crystal, symmetry, system, functional, remark, result, observed
Al2Se3 (aluminum selenide), #146, "ε_biax = +2.25% in the (0001) plane, all other strains zero", r²SCAN, -, mean distance to the nearest neighbour 2.362 Å; shortest distance from Se to its first shell of neighbours 2.288 Å; longest distance from Se to its first shell of neighbours 2.750 Å, -
hexagonal close-packed palladium, -, -, RPBE, -, density of states within about 0.2 eV of the Fermi level 2.467 states/eV per atom; mean Fermi velocity 2.279 10⁵ m/s, -
AlTa3C2 MAX phase, -, -2.25% (0001) biaxial strain, GGA-PBE, -, calculated band gap 0.00 eV, -
ordered Ge1.5Si1.5N4, #9, "ε_biax = +2% in the (100) plane, all other strains zero", r2SCAN+D3(BJ)-ATM, -, electron effective mass 0.34 electron masses, -
ordered Al0.5Ga0.5N, #156, under uniaxial strain of -0.5% in the [1-100] direction, TASK, -, calculated band gap 4.00 eV, -
orthorhombic zinc tin nitride, #33, -, PET-OMAD-S (machine-learned potential), -, volume 13.4 Å³ per atom, -
Mo2S2SeTe, #156, -3% (0001) biaxial strain, DFT-LDA, -, calculated smallest direct gap 1.109 eV, -
ordered InP0.5As0.5, #115, under uniaxial strain of +2.25% in the [001] direction, GGA-PBEsol, -, mean transverse strain -0.729 %, -
TaTiC2, #123, -, GGA-PBEsol, -, volume 10.5 Å³ per atom, -
Al2CuSiO6, #187, pressurized to 3 GPa, GGA-PBE, -, density of states within about 0.2 eV of the Fermi level 0.164 states/eV per atom, -
FeTiO3, #63, -, GGA-PBEsol, -, volume 9.5 Å³ per atom, FeTiO3 (R-3): volume 10.53 Å³/atom (diffraction)
GeZr2O6, C2, -, MACE-MPA-0+D3(BJ) (machine-learned potential), -, formation energy -2.81 eV per atom, -
MoHfCN, #156, -, PET-OMAD-S (machine-learned potential), without LO-TO splitting, highest zone-center phonon 725 cm⁻¹, -
L12 Co3Ta, #221, -, GGA-PBEsol, without LO-TO splitting, highest zone-center phonon 267 cm⁻¹, -
InAl3O6, R3, -, DFT-LDA, -, calculated band gap 3.66 eV, -
Si3CGe2, #44, +4.5% (001) biaxial strain, GFN1-xTB (tight binding), -, volume 19.0 Å³ per atom, -
ReVSe2S2, -, sheet, PW91, doubtful, electron affinity 4.26 eV, -
Ca8CdMgSe10, #156, -, r²SCAN, -, formation energy -1.92 eV per atom, -
Ag3Bi2SbSe6, P-3m1, +3.6% shear strain between [1-100] and [0001], r²SCAN, -, energy relative to the unstrained cell 2.103 meV/atom; shear stress 0.775 GPa, -
ordered NbSe1.5Te0.5, #156, -2% (0001) biaxial strain, PBE+D3(BJ), -, strain normal to the (0001) plane 0.948 %, -
cubic FeVSb, -, lattice parameters set to NbFeSb values, r²SCAN, doubtful, Poisson's ratio (Hill average) 0.357, -
RuMo, #187, "ε_biax = +1.6% in the (0001) plane, all other strains zero", DFT-LDA, without LO-TO splitting, highest zone-center phonon 156 cm⁻¹, -
D022 TaAl3, I4/mmm, -, MACE-MPA-0 (machine-learned potential), -, formation energy -0.34 eV per atom, formation enthalpy -26.1 kcal/mol (298 K)
tetragonal lanthanum niobate, -, "ε_biax = +1.5% in the (001) plane, all other strains zero", r²SCAN, -, calculated band gap 4.64 eV, "unstrained LaNbO4 (monoclinic fergusonite, C2/c): band gap 4.35 eV (powder, UV-vis diffuse reflectance)"
GaN (gallium nitride), -, -, PET-MAD-S 1.6+D3(BJ) (machine-learned potential), without LO-TO splitting, highest zone-center phonon 691 cm⁻¹, "highest zone-centre phonon 692 cm⁻¹ (300 K, inelastic x-ray scattering)"
WMoS2Se2, Pm, -, r²SCAN, -, hole mass (harmonic mean over directions) 0.724 m_e, -
GeSiO4, P21, -1.5% uniaxial strain along [100], rigid-ion Morse (force field), -, volume 17.6 Å³ per atom, -
3R-MoSe2, R3m, -1.5% biaxial strain in the (0001) plane, rev-vdW-DF2, -, "hole mass (harmonic mean over directions) 1.065 m_e; energy relative to the unstrained cell 6.201 meV/atom; mean in-plane stress, positive in tension -3.203 GPa", "MoSe2 (phase not stated): hole mass 0.75 m_e (monolayer, spin-resolved, heavier of two spin-split valence bands)"
alpha-NaS, P-62m, "+3% uniaxial strain along [11-20], other dimensions held", GGA-PBE, -, electron effective mass 0.36 electron masses, -
BeCdSSe, #156, -, GGA-PBE, -, electron effective mass 0.16 electron masses, -
CuF (copper(I) fluoride), #139, -, r2SCAN+D3(BJ), -, density 5.990 g/cm³; mean distance to the nearest neighbour 2.145 Å; lattice constant a 3.006 Å; lattice constant c 10.13 Å; mean distance from the Cu site to its first shell of neighbours 2.145 Å, -
CuPt-ordered GaP0.5As0.5, -, -, GGA-PBE, -, calculated smallest direct gap 0.703 eV, "GaP0.5As0.5 (alloy, F-43m): smallest direct gap 2.04 eV (polycrystal, 1e+17 carriers per cm³, 300 K, electroreflectance)"